DFT results

According to PET-OMAD-S (machine-learned potential), MoP (P63/mmc) (remark: without LO-TO splitting) has a highest optical phonon frequency at Γ of 449 cm-1. As measured, MoP (P-6m2) has a highest zone-centre phonon of 409 cm⁻¹ (single crystal, Raman at room temperature). At the HSE06 level, CoNiZn2 (P4/mmm) (remark: without LO-TO splitting) shows a highest optical phonon frequency at Γ of 244 cm-1. According to PET-OMat-S (machine-learned potential), ordered GaP0.6Sb0.4 (R3m) has an incompressibility of 58 GPa. According to LDA, stannite Cu2HgGeTe4 has an E_f of 0.0 eV/atom. According to PET-MAD-S 1.6 (machine-learned potential), Mg6SnS8 (Fm-3m) has a longitudinal wave velocity of the polycrystalline aggregate of 6.509 km/s, a speed of sound (shear waves, polycrystal) of 3.896 km/s and a Debye temperature from elastic constants of 481.5 K. According to PBEsol+SOC, LaCeIr2Ga6 (Amm2) (-1% biaxial strain in the (001) plane) has a DOS near E_F (about ±0.2 eV) of 1.209 states/eV per atom. According to PBEsol, La2RhPd (P4/mmm) has an E_f of -0.7 eV/atom. At the PBEsol level, ZrHf2CN2 (Imm2) shows a DOS near E_F (about ±0.2 eV) of 0.265 states/eV per atom, a G_VRH of 182.4 GPa, a modulus of elasticity (Hill average) of 445.5 GPa, an isotropically averaged Drude plasma energy of 7.074 eV, a product of resistivity and electron mean free path, averaged over directions of 9.194 10⁻¹⁶ Ω m² and a Poisson's ratio (Voigt–Reuss–Hill average) of 0.221.